Computed values

When Co8Si3Ge in Pm (+0.5% biaxial strain in the (001) plane) is calculated with DFT (PBE), the net magnetic moment is 0.27 μB per atom.
We ran DFT (PBEsol) on SrCr2As2 in I4/mmm (+3.6% uniaxial strain along [001]) and found that its net magnetic moment is 0.00 μB per atom.
When PbZnSeTe in #25 is calculated with BLYP+D3, the lowest optical phonon at the zone centre (negative if imaginary) is -75.00 cm⁻¹.
When ZrTiSe4 in #10 (+1.5% biaxial strain parallel to (100)) is calculated with PBE+D3(BJ), the density of states within about 0.2 eV of the Fermi level is 0.196 states/eV per atom, the energy relative to the unstrained cell is 3.688 meV/atom and the mean in-plane stress, positive in tension is 1.838 GPa.
We ran DFT (PBEsol) on Sr2HfZrO6 in P4/mmm and found that its shear modulus (Hill average) is 99.87 GPa, its Young's modulus (Hill average) is 250.6 GPa, its elastic constant C11 is 359.3 GPa, its elastic constant C12 is 75.79 GPa and its elastic constant C13 is 75.81 GPa.
We ran DFT (PBE) on Ba4CoPd4Si5 in #63 and found that its volume is 23.4 Å³ per atom.
When BST50 (BaSrTi2O6) in #123 (under biaxial strain of +2.4% in the (100) plane, other dimensions fixed) is calculated with DFT (PBEsol), the lowest optical phonon at the zone centre (negative if imaginary) is -248.1 cm⁻¹, the mean electronic relative permittivity is 6.654 and the long-wavelength refractive index (mean over directions) is 2.579. As measured, Ba0.5Sr0.5TiO3 (alloy, Pm-3m) has an electronic permittivity of 5.37 (298 K, square of refractive index, film deposited at 0% OMR, refractive index squared) and a refractive index of 2.45 (film, at 470 nm, 298 K).
When K2PtC2 in #164 (+3% biaxial strain parallel to (11-20)) is calculated with DFT (PBEsol), the mean in-plane stress, positive in tension is 5.134 GPa.
We ran r2SCAN meta-GGA on a two-dimensional structure of tantalum disulfide (TaS2) (biaxial strain ε∥ = -0.8%) and found that its density of states within about 0.2 eV of the Fermi level is 0.721 states/eV per atom, its energy relative to the unstrained cell is 2.504 meV/atom and its mean in-plane stress, positive in tension is -1.400 N/m.
We ran DFT (PBEsol) on AlGa3P3N in #160 and found that its density is 4.060 g/cm³, its mean distance to the nearest neighbour is 2.134 Å, its lattice constant a is 7.340 Å, its lattice constant c is 9.023 Å and its mean distance from the N site to its 4 nearest neighbours is 2.034 Å.
When gallium(III) telluride (Ga2Te3) in #9 is calculated with vdW-DF-cx, the formation energy is -0.29 eV per atom. Experimentally, Ga2Te3 (F-43m) has a formation enthalpy of -0.40006 eV/atom (298 K, calorimetry).
When Nb2VN3 in #164 (under an applied pressure of 3 GPa) is calculated with PW91, the density of states within about 0.2 eV of the Fermi level is 0.600 states/eV per atom.
We ran DFT (PBEsol) on Au2PbHfO4 in #164 and found that its formation energy is -1.22 eV per atom.
We ran DFT (PBEsol) on SnPbGe2 in R3m and found that its volume is 30.1 Å³ per atom.
We ran PET-OMat-S+D3(BJ) (machine-learned potential) on PbGeP2 in #156 (remark: without LO-TO splitting) and found that its highest zone-center phonon frequency is 403 cm⁻¹.
We ran WC on Zr3Si3N8 in P-6 (on the lattice of Ge3Si3N8) and found that its computed smallest direct gap is 1.048 eV.
When TaNbAl4 in #3 (lattice fixed to that of TaNbSi4) is calculated with revPBE, the density of states within about 0.4 eV of the Fermi level is 0.736 states/eV per atom.
When B2 IrAl is calculated with PW91 (remark: doubtful), the mean Fermi velocity is 3.589 10⁵ m/s.
We ran DFT (PBEsol) on 8H-SiC in P63mc (+2% biaxial strain in the (0001) plane) and found that its lattice constant a is 3.143 Å, its lattice constant c is 20.07 Å, its density is 3.104 g/cm³, its mean distance to the nearest neighbour is 1.894 Å, its shortest distance from Si to its first shell of neighbours is 1.892 Å and its longest distance from Si to its first shell of neighbours is 1.917 Å. When unstrained SiC (8H, P63mc) is measured, a = 3.079, c = 20.147 Å. When unstrained SiC (phase not stated) is measured, the density is 3.211 g/cm³ (black abrasive grain, 98.7% SiC).
When PdAg3Cu2Sn2 in #6 (under biaxial strain of +1% in the (100) plane, other dimensions fixed) is calculated with DFT (PBE), the computed band gap is 0.00 eV.
We ran RPBE on zinc-blende GaAs in F-43m (+1% uniaxial strain along [110]) and found that its volume is 25.3 Å³ per atom. Experiment gives unstrained GaAs (F-43m) a volume of 22.59 Å³/atom (diffraction).
We ran PET-MAD-S 1.6 (machine-learned potential) on tetragonal zirconia (+3% strain applied along the [110] axis) and found that its energy relative to the unstrained cell is 12.76 meV/atom and its uniaxial stress, positive in tension is 11.97 GPa.
We ran r2SCAN meta-GGA on Zr3Ge3Si6N16 in #1 and found that its mean electron effective mass is 0.55 electron masses.
When Na5Cl3I2 in C2/m (-1% biaxial strain in the (001) plane) is calculated with PET-OMAD-S (machine-learned potential), the volume is 26.1 Å³ per atom.